DFT results

Formula, Space group, System, Method, Remark, Highest phonon wavenumber at q = 0 (without LO–TO splitting) [cm-1], measured
Li4AgInSi2, R-3m, -, PET-OMat-S (machine-learned potential), without LO-TO splitting, 375, -
In2GaPSb2, I-4m2, -, DFT (r2SCAN), without LO-TO splitting, 288, -
hexagonal Al2SeS, #187, "biaxial ε_∥ = +1.5%, (0001) plane", PBE+D3(BJ), without LO-TO splitting, 475, -
trigonal Ga3PNSb, #156, -, DFT-PBE, without LO-TO splitting, 534, -
trigonal In2SeS, #156, at 1.5 GPa, PBE+D3(BJ), without LO-TO splitting, 282, -
hexagonal Ta2CN, #187, +2.4% strain applied along the [0001] axis, DFT-PBE, without LO-TO splitting, 625, -
monoclinic zinc mercury sulfide (ZnHg5S6), #6, -, Stillinger-Weber (force field), without LO-TO splitting, 418, -
hexagonal MoP, -, "biaxial ε_∥ = +1%, (10-10) plane", DFT-PBE, without LO-TO splitting, 390, "unstrained MoP (P-6m2): highest zone-centre phonon 409 cm⁻¹ (single crystal, Raman at room temperature)"
indium nitride (InN), -, -, DFT (r2SCAN), without LO-TO splitting, 571, "InN (F-43m): highest zone-centre phonon 457 cm⁻¹ (film, Raman scattering)"
cubic perovskite BaZrO3, -, -, MACE-MPA-0 (machine-learned potential), without LO-TO splitting, 477, "highest zone-centre phonon 516 cm⁻¹ (cubic perovskite, single crystal, infrared reflectivity with Kramers-Kronig analysis)"
trigonal yttrium gallium oxide (YGaO3), #156, -, RPBE, doubtful: it relaxed to a cell whose proportions differ from the given one's by over 8%; without LO-TO splitting, 717, -
monoclinic titanium niobium tantalum carbide (TiNb2TaC4), #10, -, PET-MAD-S 1.6 (machine-learned potential), without LO-TO splitting, 652, -
KNaCl2, P-3m1, +1.5% biaxial strain in the (0001) plane, DFT-PBE, without LO-TO splitting, 194, -
GeSe2, -, nanosheet, PBE+D3(BJ), without LO-TO splitting, 288, -
monoclinic platinum palladium germanide (PtPdGe2), #11, -, PET-OMat-S (machine-learned potential), without LO-TO splitting, 232, -
gallium antimonide (GaSb), -, +3% strain applied along the [111] axis, DFT (r2SCAN), without LO-TO splitting, 222, "unstrained GaSb (zinc blende, F-43m): highest zone-centre phonon 225.6 cm⁻¹ (Raman scattering)"
Cu2O, Pn-3m, +0.8% biaxial strain in the (001) plane, DFT-PBEsol, without LO-TO splitting, 661, "unstrained Cu2O (cuprite, Pn-3m): highest zone-centre phonon 605 cm⁻¹ (single crystal, infrared reflectance with Kramers-Kronig transformation)"
CsO, Immm, +1% biaxial strain in the (100) plane, DFT-PBEsol, without LO-TO splitting, 833, "unstrained CsO (Immm): highest zone-centre phonon 742.5 cm⁻¹ (powder, Raman)"
In2GeSiO7, Cm, -, SevenNet-l3i5 (machine-learned potential), without LO-TO splitting, 1031, -
monoclinic TaSbO5, #6, "-4.5% biaxial strain in (001), no Poisson relaxation", DFT-PBEsol, without LO-TO splitting, 933, -
LiNbO3-type MgSiO3, -, -, rigid-ion Morse (force field), without LO-TO splitting, 950, "MgSiO3 (R-3): highest zone-centre phonon 802 cm⁻¹ (powder, 293 K, Raman spectroscopy)"
rhombohedral thallium bismuth selenide (TlBiSe2), #166, "biaxial ε_∥ = -1%, (0001) plane", DFT-PBEsol, without LO-TO splitting, 146, -
HfGe5N8, I-4, -, DFT-PBEsol, without LO-TO splitting, 865, -
tetragonal cobalt nickel silicide (CoNiSi4), #123, -1% strain applied along the [001] axis, GFN1-xTB (tight binding), without LO-TO splitting, 352, -